GaAl₄N₅ in I4/m, No. 87, pressurized to 8 GPa by PBEsol (remark: without LO-TO splitting) => highest-frequency Γ mode without LO–TO splitting 715 1/cm
CdSnSb2 in I-42d, +1.2% biaxial strain in the (100) plane by PET-MAD-S 1.6+D3(BJ) (machine-learned potential) (remark: without LO-TO splitting) => highest-frequency Γ mode without LO–TO splitting 184 1/cm
La6AsP3Se2 in C2, +2.4% biaxial strain in the (100) plane, other dimensions held by PET-OMat-S (machine-learned potential) (remark: without LO-TO splitting) => highest-frequency Γ mode without LO–TO splitting 234 1/cm
Ca3AgAl3Sn2 in P-62m by PBEsol (remark: without LO-TO splitting) => highest-frequency Γ mode without LO–TO splitting 286 1/cm
zeta′-Au₅Sn by HSE06 (remark: without LO-TO splitting) => highest-frequency Γ mode without LO–TO splitting 130 1/cm
indium monosulfide in R3m, No. 160 by r2SCAN+D3(BJ) (remark: without LO-TO splitting) => highest-frequency Γ mode without LO–TO splitting 296 1/cm; vs experiment: InS (Pnnm): highest zone-centre phonon = 317.6 cm⁻¹ (single crystal, 300 K, Raman scattering)
Ba₂LaRuO₆ in R3̄, No. 148, biaxial ε∥ = +0.75%, (0001) plane by r2SCAN (remark: not the ground state; without LO-TO splitting) => highest-frequency Γ mode without LO–TO splitting 731 1/cm
GeBiTe₃ in R3̄, No. 148, in the SiBiTe₃ lattice by HSE06+D3(BJ) (remark: without LO-TO splitting) => highest-frequency Γ mode without LO–TO splitting 301 1/cm
ZnSiSb₂ in Pna2₁, No. 33 by r2SCAN (remark: without LO-TO splitting) => highest-frequency Γ mode without LO–TO splitting 351 1/cm
In4PAsSb2 in P-4m2 by SevenNet-l3i5 (machine-learned potential) (remark: without LO-TO splitting) => highest-frequency Γ mode without LO–TO splitting 300 1/cm
SnGe₃C₈ in P3m1, No. 156 by GFN1-xTB (tight binding) (remark: without LO-TO splitting) => highest-frequency Γ mode without LO–TO splitting 1167 1/cm
InGa₃P₃Sb in Pm, No. 6 by MACE-MPA-0 (machine-learned potential) (remark: without LO-TO splitting) => highest-frequency Γ mode without LO–TO splitting 327 1/cm
CdSn4S2Se3 in R3m by PET-OMAD-S (machine-learned potential) (remark: without LO-TO splitting) => highest-frequency Γ mode without LO–TO splitting 296 1/cm
NaGdSe₂ in R3̄m, No. 166, -2.4% (0001) biaxial strain, out-of-plane dimension fixed by r2SCAN (remark: without LO-TO splitting) => highest-frequency Γ mode without LO–TO splitting 197 1/cm
LaRhNiP₂ in I4̄m2, No. 119 by MACE-MPA-0 (machine-learned potential) (remark: without LO-TO splitting) => highest-frequency Γ mode without LO–TO splitting 276 1/cm
MgMo₂S₄ in Fd3̄m, No. 227 by r2SCAN (remark: without LO-TO splitting) => highest-frequency Γ mode without LO–TO splitting 434 1/cm
TiNiSi₄ in P4/mmm, No. 123 by PBEsol (remark: without LO-TO splitting) => highest-frequency Γ mode without LO–TO splitting 394 1/cm
Sc3Se2S2 in C2/m, +3% biaxial strain in the (001) plane, other dimensions held by MACE-MPA-0 (machine-learned potential) (remark: without LO-TO splitting) => highest-frequency Γ mode without LO–TO splitting 252 1/cm
SrMnCuP₂ in I4̄m2, No. 119 by PET-OMat-S (machine-learned potential) (remark: not the ground state; without LO-TO splitting) => highest-frequency Γ mode without LO–TO splitting 291 1/cm
Zr2Mo3Ir in R-3m, +4.5% shear strain between [11-20] and [1-100] by HSE06 (remark: without LO-TO splitting) => highest-frequency Γ mode without LO–TO splitting 300 1/cm
InAl₂B₂N₅ in Imm2, No. 44 by PBEsol (remark: without LO-TO splitting) => highest-frequency Γ mode without LO–TO splitting 933 1/cm
BaSrCa₂O₂Te₂ in P3m1, No. 156 by HSE06 (remark: without LO-TO splitting) => highest-frequency Γ mode without LO–TO splitting 557 1/cm
L12 TiIr3 in Pm-3m by LDA (remark: without LO-TO splitting) => highest-frequency Γ mode without LO–TO splitting 217 1/cm
Zn₂Si₂PAs₃ in C2, No. 5 by r2SCAN+D4 (remark: without LO-TO splitting) => highest-frequency Γ mode without LO–TO splitting 462 1/cm